formula; space group; case; functional; V/N [Å^3/atom]; experiment
KCaCO3F; #187; ε_biax = -1% in the (0001) plane; PET-MAD-S 1.6 (machine-learned potential); 14.0; unstrained KCaCO3F (P-6m2): volume 14.34 Å³/atom (295 K, diffraction)
beta-Mg3As2; P-3m1; -; PBEsol; 21.0; Mg3As2 (Pn-3m): volume 22.70 Å³/atom (diffraction)
W3MoSe4Te4; #8; ε_biax = +0.8% in the (100) plane; MACE-MPA-0+D3(BJ) (machine-learned potential); 22.8; -
MoSn2S3Se3; #156; external pressure of 0.5 GPa; rev-vdW-DF2; 22.2; -
Zr2GeSiO8; Cmmm; -; rigid-ion Morse (force field); 10.8; -
LaCu2Si2; #139; -; CHGNet 0.3.0 (machine-learned potential); 17.2; -
Hf2Zr3O10; #166; -; PBE; 11.1; -
TiNbRu4Al2; R-3m; +1% biaxial strain in the (0001) plane; r²SCAN; 14.4; -
InGaSeTe; #69; -; RPBE; 31.5; -
HfSnO4; Pmma; -3% biaxial strain in the (100) plane; PET-MAD-S 1.6 (machine-learned potential); 19.6; -
RhPt; R-3m; -; r²SCAN; 14.5; -
rhombohedral Sb; R-3m; +1% biaxial strain in the (0001) plane; PET-MAD-S 1.6 (machine-learned potential); 31.9; unstrained Sb (R-3m): volume 30.21 Å³/atom (299 K, diffraction)
Pb2SbPO6; #225; -; r²SCAN; 12.6; -
Pb3SnTi2O9; #65; external pressure of 3 GPa; PET-OMat-S (machine-learned potential); 12.8; -
tetragonal BaNi2As2; I4/mmm; -1.2% uniaxial strain along [110]; PBEsol; 19.3; -
AgWO3; #221; -; PET-OMat-S (machine-learned potential); 12.7; -
Mg3Hg3S5Se; P3m1; -; r²SCAN; 24.9; -
anatase hafnium dioxide; #141; -; LDA; 13.5; HfO2 (P21/c): volume 11.53 Å³/atom (diffraction)
beta-quartz germanium oxide; #180; -; LDA; 15.6; GeO2 (P42/mnm): volume 9.23 Å³/atom (diffraction)
antifluorite dirubidium oxide; #225; -; PBEsol; 24.9; volume 25.52 Å³/atom (diffraction)
SrZrO3; Imma; -; PBEsol; 13.8; SrZrO3 (Pnma): volume 13.79 Å³/atom (diffraction)
Al2PN; #115; external pressure of 2 GPa; PBE; 14.8; -
TiTaC2; P4/mmm; -; TPSS; 10.7; -
Ga2S2Se; P-3m1; at 2 GPa; rVV10; 22.4; -